Calculated properties

compound & space group & case & theory & remark & result & experiment \\
\hline
Mg2Hg4S2Te3Se & P1 & - & optPBE-vdW & doubtful: it includes the strain energy of another functional's geometry & energy of mixing ΔE$_{mix}$ (reference states: MgHg$_2$STe$_2$ and MgHg$_2$SSe$_2$, both in space group Cm) -3.522 meV atom⁻¹ & - \\
LaTlSeTe & R3m & (11-20) surface, 8.9 Å film & HSE12s+SOC & doubtful: it includes the strain energy of another functional's geometry & γ$_{surf}$ 0.5 J m⁻² & - \\
BaSrRhGe & R3m & neutral N interstitial (N$_{\mathrm{i}}$), 28 atoms per supercell & HISS & - & density of electronic states g(E) within roughly 0.4 eV on either side of the Fermi level 0.733 states/eV per atom & - \\
FeRh2Al8 & - & (001) film, about 11 Å thick (on the ordered crystal's own axes) & r2SCAN meta-GGA & not the ground state; doubtful & workfunction 4.6 eV & - \\
Ga2AlPSb2 & P1 & Sn substituting for P (next to 3 Al and 1 Ga), 1 in 6 & OFR2 & - & computed energy gap between occupied and unoccupied states 0.000 eV & - \\
Sc$_2$LiAlGa & Pmc2$_1$ & - & r²SCAN+rVV10 & - & density of electronic states g(E) within roughly 0.4 eV on either side of the Fermi level 0.679 states/eV per atom; energy of mixing ΔE$_{mix}$ (reference states: Sc$_2$LiGa$_2$ and Sc$_2$LiAl$_2$, both in space group P4/mbm) -0.213 meV atom⁻¹ & - \\
Zn$_2$Sn$_2$GeO$_8$(100) surface & C2/m & 5.2-Å-thick slab & r2SCAN meta-GGA & - & computed lowest direct bandgap 2.769 eV & - \\
Pt$_2$Pd$_7$ & P$\bar{6}$2m & neutral Pt antisite on the Pd site (PtPd) (11-fold site), in the palladium-rich limit, using a cell of 27 atoms & r2SCAN meta-GGA & - & ΔE$_f$ -0.3 eV & - \\
Fe$_8$NiGa$_3$ & P1 & closely spaced impurity pair & DFT (PBEsol) & - & density of electronic states g(E) within roughly 0.4 eV on either side of the Fermi level 0.818 states/eV per atom; spin polarisation near the Fermi level -19.54 %; total spin moment m$_s$ of the cell 35.38 μB; maximum spin magnetic moment on a single atom 2.335 μB & - \\
CsClF$_2$ & C2/m & - & DFT (PBEsol) & - & ΔH$_f$ -1.8 eV per atom & - \\
rock-salt ZrN & - & vanadium replacing Zr, dopant: V, 3.7% & r2SCAN meta-GGA & - & length of lattice vector a 4.575 Å; mean dopant–neighbour distance over the 6 closest atoms 2.263 Å; atomic volume change ΔΩ/Ω$_0$ -0.873 % & - \\
MgCd$_2$HgS$_4$ & Pm & Bi replacing Mg (BiMg), substituted fraction x = 1/4 & DFT (PBEsol) & - & energy of substitution 3.6 eV & - \\
MgRuGa & - & (100)-oriented film, film thickness ~10 Å, plane indexed on the ordered lattice, Zn replacing the outermost Ga atoms & HISS & - & workfunction 4.3 eV & - \\
MgRh$_2$Si & P4/mmm & Zn replacing Mg (ZnMg), substituted fraction x = 1/8 & HSE06 hybrid DFT & - & density of electronic states g(E) within roughly 0.4 eV on either side of the Fermi level 0.275 states/eV per atom & - \\
Cr3Si-type Nb$_3$Pt & - & Y replacing Nb (YNb), substituted fraction x = 1/24 & r2SCAN meta-GGA & - & length of lattice vector a 5.195 Å; mean dopant–neighbour distance over the 14 closest atoms 3.073 Å; atomic volume change ΔΩ/Ω$_0$ 1.414 % & - \\
TiPdNiAl & F$\bar{4}$3m & - & HSE06 hybrid DFT & - & computed band gap 0.0 eV & - \\
Sn$_4$As$_3$S & Cmmm & neutral vacant As site (VAs) (site 2 of 2), 32 atoms per supercell & r2SCAN meta-GGA & - & density of electronic states g(E) within roughly 0.4 eV on either side of the Fermi level 0.364 states/eV per atom & - \\
CdZnSi$_2$As$_4$ & I$\bar{4}$ & Hg replacing Zn (HgZn), substituted fraction x = 1/8 & HSE06 hybrid DFT & - & computed largest gap near E$_F$ 1.597 eV; computed energy gap between occupied and unoccupied states 1.597 eV & - \\
Ti$_3$Fe$_5$RuSi$_3$ & Imm2 & - & BEEF-vdW & - & ΔH$_f$ -0.7 eV per atom & - \\
K$_2$TiFeO$_6$ & P4mm & Pb replacing Ti (PbTi), substituted fraction x = 1/4 & PBEsol+DMFT & - & largest persistent d-electron local moment in the paramagnet 2.689 μB; largest unscreened (instantaneous) d-shell local moment 3.005 μB & - \\
PtPdZn$_4$(100) surface & C2/m & 4.1-Å-thick slab & DFT (PBEsol) & doubtful & workfunction 3.6 eV & - \\
Ti$_4$CoGe$_3$ & I4/mcm & - & SevenNet-0 (machine-learned potential) & - & isotropic shear modulus μ (Hill approximation) 36.83 GPa; Hill-averaged Young's modulus 101.8 GPa; C$_{11}$ 218.1 GPa; C$_{12}$ 137.2 GPa; C$_{13}$ 90.61 GPa; C$_{33}$ 227.8 GPa & - \\
Bi$_4$Te$_3$ & C2/m & - & r2SCAN meta-GGA & - & volume per atom 36 Å³/atom & Bi4Te3 (R-3m): volume 34.22 Å³/atom (diffraction) \\
SrBiAs & Cmcm & neutral vacant Bi site (VBi), 30 atoms per supercell & r2SCAN meta-GGA & doubtful: the cells may differ in a second way, such as a distortion that only some of them made, so their differences needn't come from the stated change & displacement d$_{max}$ of the most displaced host atom 0.332 Å & - \\